Calculated properties

Compound  Space group  System  expt.  Functional  Remark  Result
YAsS2  Cm  -  -  PET-MAD-S 1.6+D3(BJ) (machine-learned potential)  -  bulk modulus K 35 GPa
L12 Ni3Mn  -  on the lattice of Ni3Pd  unstrained Ni3Mn (Pm-3m): ordered moment = 3.18 μB (powder, for Mn, ordered, W = 0.905, neutron diffraction)  WC  -  near-Fermi-level density of states (DOS, window half-width ≈ 0.2 eV) 1.078 states/eV per atom; DOS spin polarization near EF 3.45 %; maximum local spin moment 3.217 μB
NbSiSb  P4/nmm  -  -  PBEsol+DMFT  -  largest local d moment surviving at long times in the paramagnet 0.084 μB; largest instantaneous d-electron local moment 1.715 μB; quasi-particle mass in units of the bare band mass 1.071
HfTiFe4  F-43m  -  -  DFT (r2SCAN)  doubtful  wavenumber of the lowest-lying optical phonon at the Brillouin zone centre (negative if imaginary) 151.9 cm⁻¹
monoclinic Li2HgGeS2Te2  #5  -  -  MACE-MPA-0 (machine-learned potential)  -  ΔEf -0.6 eV atom⁻¹
defect chalcopyrite MnGa2S4  -  -  MnGa2S4 (C2/c): volume = 20.77 Å³/atom (diffraction)  DFT (r2SCAN)  -  V/N 22 Å^3/atom
rhombohedral Y2PtTe  #166  -  -  DFT-PBEsol  -  bulk modulus K 73 GPa
rhombohedral ordered AlAs0.2Sb0.8  #160  +2.25% shear strain between [0001] and [11-20]  -  MACE-MPA-0 (machine-learned potential)  without LO-TO splitting  highest-frequency Γ mode without LO–TO splitting 318 cm⁻¹